First-principles data

With SevenNet-0 (machine-learned potential), we obtain for Zn$_2$SSe (space group No. 160) (ε_[0001] = +2.4%, uniaxial) a volume of 22 Å³/atom. With rev-vdW-DF2, we obtain for NiPTe3 (space group C2/m) a volume of 25 Å³/atom. With PBE+rVV10L, we obtain for fcc cobalt a volume of 11 Å³/atom. In experiments on it, the volume is 11.17 Å³/atom (diffraction). With PBEsol, we obtain for the Ta-Cu compound TaCu (space group No. 123) a volume of 14 Å³/atom. Calculations on the magnesium cadmium zinc oxide Mg$_6$CdZnO$_8$ (space group No. 10) (+0.5% biaxial strain parallel to (010)) with vdW-DF-C09 yield a volume of 10 Å³/atom. With GFN1-xTB (tight binding), we obtain for the hafnium titanium oxide HfTi$_3$O$_8$ (space group No. 65) (ε_[010] = -0.75%, uniaxial) a volume of 10 Å³/atom. Calculations on PbCaSb$_4$O$_{12}$ (space group No. 162) (ε_[1-100] = +2%, uniaxial) with PET-MAD-S 1.6 (machine-learned potential) yield a volume of 14 Å³/atom. With r²SCAN+rVV10, we obtain for WMoS$_2$Se$_2$ (space group No. 187) a volume of 19 Å³/atom.